{"formula": "β-cristobalite silicon dioxide", "sg": "I-42d", "experiment": "SiO2 (P3121): volume 12.58 Å³/atom (diffraction)", "xc": "rigid-ion Morse (force field)", "remark": "doubtful", "atomic volume [Å^3/atom]": 17}
{"formula": "Pt5Al6", "sg": "Immm", "case": "at the lattice parameters of Ni5Al6", "xc": "r2SCAN", "remark": "doubtful: the average over energy may be far from the value at the Fermi level itself, and can even change the other way", "DOS near EF (about ±0.4 eV) [states/eV per atom]": 0.283}
{"formula": "InB3NP3", "sg": "Pm", "case": "external pressure of 9 GPa", "xc": "HSE06", "calculated electronic band gap [eV]": 0.0}
{"formula": "PdCu2Te6", "sg": "P-31m", "xc": "MACE-MPA-0 (machine-learned potential)", "atomic volume [Å^3/atom]": 24}
{"formula": "LiMgIr4Sn4", "sg": "Pmm2", "case": "under biaxial strain of +1.5% in the (001) plane, other dimensions fixed", "xc": "PET-MAD-S 1.6 (machine-learned potential)", "strain energy Es [meV per atom]": 7.069, "average in-plane stress (tensile positive) [GPa]": 3.919}
{"formula": "IrAg7", "sg": "Fm-3m", "xc": "PBEsol", "DOS near EF (about ±0.2 eV) [states/eV per atom]": 0.412, "isotropic shear modulus μ (Hill approximation) [GPa]": 38.98, "E_Hill [GPa]": 107.2, "elastic stiffness coefficient c11 [GPa]": 168.7, "elastic stiffness coefficient c12 [GPa]": 129.4, "elastic stiffness coefficient c44 [GPa]": 61.43}
{"formula": "In2Pb", "sg": "Fm-3m", "xc": "PBEsol", "atomic volume [Å^3/atom]": 31}
{"formula": "CsKCa2As2", "sg": "P4mm", "xc": "DD-RSH-CAM", "strong-absorption onset (α = 10 μm⁻¹) [eV]": 3.066, "optical reflectance for 589 nm light [%]": 19.19, "index of refraction n for 589 nm light": 2.559, "589 nm extinction coefficient": 0.000, "index of refraction n for 193 nm light": 1.119, "193 nm extinction coefficient": 1.552}
{"formula": "Mg2Zn4Se5Te", "sg": "Cm", "case": "biaxial ε∥ = +2%, (100) plane", "xc": "GW (G0W0@r2SCAN)", "calculated min. direct gap [eV]": 2.422}
{"formula": "C8H6N2O2Se4", "sg": "P-1", "xc": "r2SCAN+D3(BJ)", "remark": "doubtful", "conduction-band effective mass [mₑ]": 0.68}
{"formula": "4H-germanium carbide", "sg": "P6_3mc", "case": "-1.5% strain applied along the [0001] axis", "xc": "GW (G0W0@PBEsol)", "calculated min. direct gap [eV]": 3.996}
{"formula": "Mg2BeZn2Te5", "sg": "I-4m2", "xc": "PET-MAD-S 1.6 (machine-learned potential)", "remark": "without LO-TO splitting", "top zone-centre optical mode [cm⁻¹]": 433}